Calculated properties

## Hf2CuSi2 in No. 127
r2SCAN, intrinsic part, bands filled at 300 K results
spin Hall conductivity in r2SCAN: -591 ħ/e S/cm
spin Hall conductivity in r2SCAN with the spin along its own flow: 42 ħ/e S/cm

## ordered Mg0.5Cd0.5O in No. 166
AMSET without the carriers' screening of phonons (r2SCAN's bands fitted to HSE06's, with spin-orbit coupling) results
share of polar phonons in the pure crystal's scattering of electrons at 900 K: 99 %
ratio of the best axis's peak power factor with electrons at 900 K by AMSET to the worst axis's at that doping: 1.2
peak power factor with electrons at 900 K by AMSET along the best axis: 2.8 μW/(cm K²)
conductivity with 10¹⁹ electrons per cm³ at 900 K by AMSET: 26 S/cm
mobility with 10¹⁹ electrons per cm³ at 900 K by AMSET: 16 cm²/(V s)

## La8Co3 in No. 148
r²SCAN results
density: 6.35 g/cm³
energy above competing phases: 94 meV/atom
cohesive energy: 4.11 eV/atom
states at Fermi level: 0.91 per eV per atom

## yttrium pyrogermanate in No. 96
an optimally tuned hybrid (PBE-based, with a spin-orbit correction) results
calculated excess of the least direct gap over the band gap, by the optimally tuned hybrid: 0.00 eV

## CaTi2N3 in No. 71
r²SCAN results
net moment: 0.00 μB/atom

## CaWO4 in I41/a
r2SCAN+rVV10 results
volume: 12.8 Å³/atom
experiment: volume = 13.03 Å³/atom (diffraction)

## calcium orthostannate in No. 55, (010) slab
r²SCAN results
surface energy: 1.44 J/m2

## Zr6P2O in No. 12
r²SCAN results
volume: 17.8 Å³/atom

## LaTeCl in No. 129
Boltzmann equation in r2SCAN+rVV10 results
share of the lattice thermal conductivity that is tunnelling between modes at 300 K by the Boltzmann equation in r2SCAN: 3.00 %
ratio of the best direction's lattice thermal conductivity to the worst's at 300 K by the Boltzmann equation in r2SCAN: 1.32
lattice thermal conductivity in its worst direction at 300 K by the Boltzmann equation in r2SCAN: 3.47 W/(m K)
mean width of the phonons, as a share of their frequency, at 300 K by the Boltzmann equation in r2SCAN: 1.60 %
mean lattice thermal conductivity at 300 K by the Boltzmann equation in r2SCAN: 4.22 W/(m K)

## Ho2Al3Si2 in No. 12
r²SCAN results
density: 5.93 g/cm³
energy above competing phases: -7 meV/atom
states at Fermi level: 0.27 per eV per atom

## Ti8O2N3 in No. 12
r²SCAN results
net moment: 0.00 μB/atom

## Zr2PTe in R3m
r²SCAN results
net moment: 0.00 μB/atom

## cuspidine-type La4Ga2O9
r2SCANh, of the electrons alone, at long wavelengths results
birefringence: 0.019
refractive index: 1.886

## SrZnFe(PO4)2 in No. 2
r2SCAN+U results
shear modulus: 41 GPa
Young's modulus: 106 GPa

## Zr3GaN in No. 63
r²SCAN results
phonon-limited resistivity at 300 K along the best direction in r2SCAN, with any correction for spin-orbit coupling: 17.46 μΩ cm

## gallium vanadate in No. 82
r2SCAN+rVV10 results
density: 2.84 g/cm³
energy above competing phases: 89 meV/atom
cohesive energy: 5.48 eV/atom